DFT results

## CdZn3S4 [R3m], at 6 GPa
r²SCAN results
a-axis length: 3.780 Å
unit-cell parameter c: 37.81 Å
density ρ: 4.650 g/cc
mean nearest-neighbour (NN) spacing: 2.302 Å
minimum first-shell distance around S: 2.268 Å
longest S–X distance (X = first-shell neighbor): 2.461 Å

## Mn5Ru [Cmmm]
GGA-PBEsol results
remark: doubtful
polycrystalline longitudinal sound velocity: 6.057 km/s
vt (polycrystal): 3.601 km/s
Debye temperature from elastic constants: 528.1 K

## Ba2SnF6 [Immm]
MS0 results
harmonic mean of the directional hole effective masses: 2.647 m₀

## MnInSn [I4mm]
r²SCAN results
remark: doubtful: the cell is unstable against strain in DFT
second-order elastic constant C11: 89.49 GPa
second-order elastic constant C12: 35.59 GPa
second-order elastic constant C13: 32.52 GPa
second-order elastic constant C33: 66.23 GPa
second-order elastic constant C44: -123.2 GPa

## ScTl2InCl6 [R3], +3% uniaxial strain along [1-100]
GGA-PBEsol results
E_strained − E_unstrained: 0.748 meV/atom
σ_uniaxial (tensile > 0): 0.271 GPa

## Cd6ZnTe7 [R3m]
PET-OMat-S (machine-learned potential) results
remark: without LO-TO splitting
maximum zone-center phonon frequency (no LO-TO splitting): 171 cm-1

## ordered Hf0.5Ti0.5Ir [Imma]
PET-OMat-S (machine-learned potential) results
bulk modulus: 195 GPa

## beta-cristobalite silica [I-42d]
r²SCAN results
volume: 15.0 Å3/atom
experimental value: SiO2 (P3121): volume = 12.56 Å³/atom (diffraction)

## Mg3PtZn2 [P4/mmm], on the lattice of Mg3PtAu2
r²SCAN results
density of electronic states g(E) within roughly 0.2 eV on either side of the Fermi level: 0.266 states/eV per atom
Drude ħω_p (rms average over x, y and z): 7.379 eV
intraband plasma energy for polarisation parallel to the basal plane: 7.415 eV
bare c-axis plasma frequency ωp,c: 7.306 eV
⟨ρλ⟩ (orientational average): 10.54 10⁻¹⁶ Ω m²
(ρλ)_ab: 10.38 10⁻¹⁶ Ω m²

## AlGa3N3As [Cm]
r²SCAN results
density of electronic states g(E) within roughly 0.2 eV on either side of the Fermi level: 0.057 states/eV per atom

## Fr2Cu2TiTe4 [C222]
PET-MAD-S 1.6+D3(BJ) (machine-learned potential) results
bulk modulus: 27 GPa

## CdZn2S3 [Imm2]
GGA-PBEsol results
volume: 20.9 Å3/atom

## Zr3TeS3Se2 [Cm]
r2SCAN+rVV10 results
average distance d_avg from S to the 3 nearest atoms: 2.571 Å
average distance d_avg from Te to the 3 nearest atoms: 2.899 Å

## NaLa2TaO6 [P21/c]
rev-vdW-DF2 results
calculated energy band gap: 4.01 eV

## ordered HfS1.5Se0.5 [C2/m]
rVV10 results
remark: without LO-TO splitting
maximum zone-center phonon frequency (no LO-TO splitting): 309 cm-1

## IrSnTe4 [C2/m], ε_[001] = +1.5%, uniaxial
GGA-PBEsol results
volume: 27.3 Å3/atom

## BGa3Al4N8 [P3m1]
HSE results
calculated energy band gap: 4.41 eV

## Mo3AsP2 [P-6m2]
HSE results
bulk modulus: 237 GPa

## YZnAsO [R-3m]
PBEsol on HSE06 bands+SOC results
μn (directional avg., T = 300 K): 158.6 cm2/V·s
electron mobility in the ab plane at room temperature: 132.5 cm2/V·s
electron mobility along the c axis at room temperature: 210.6 cm2/V·s
μh (300 K, directional average): 131.7 cm2/V·s
300 K ab-plane hole mobility μh: 183.8 cm2/V·s
300 K hole mobility along the crystallographic c axis: 27.53 cm2/V·s

## Ca2SnTe3 [P-3m1]
optB88-vdW results
harmonic mean of the directional hole effective masses: 0.288 m₀

## wurtzite cadmium sulfide
PBEsol on HSE06 bands+SOC results
μn (directional avg., T = 300 K): 384.3 cm2/V·s
electron mobility in the ab plane at room temperature: 386.9 cm2/V·s
electron mobility along the c axis at room temperature: 379.1 cm2/V·s
μh (300 K, directional average): 23.76 cm2/V·s
300 K ab-plane hole mobility μh: 25.83 cm2/V·s
300 K hole mobility along the crystallographic c axis: 19.62 cm2/V·s
experimental value: electron mobility = 250 cm²/(V s) (295 K), electron mobility = 265 cm²/(V s) (in the basal plane, 295 K, drift mobility, time of flight), electron mobility = 350 cm²/(V s) (300 K, undoped), hole mobility = 50 cm²/(V s) (wurtzite, 300 K), hole mobility = 15 cm²/(V s) (in the basal plane, 295 K, drift mobility, time of flight), hole mobility = 0.005 m²/(V s) (300 K, pure)

## MoPt2Cu [Pmmm]
PET-OMat-S (machine-learned potential) results
volume: 14.6 Å3/atom

## orthorhombic zinc germanium nitride [Pna21], uniaxial ε_[100] = +2%, ε⊥ = 0
GGA-PBEsol results
E_strained − E_unstrained: 4.433 meV/atom
σ_uniaxial (tensile > 0): 6.209 GPa

## Zr5TaSi4 [P4/m]
r²SCAN results
density of electronic states g(E) within roughly 0.2 eV on either side of the Fermi level: 0.595 states/eV per atom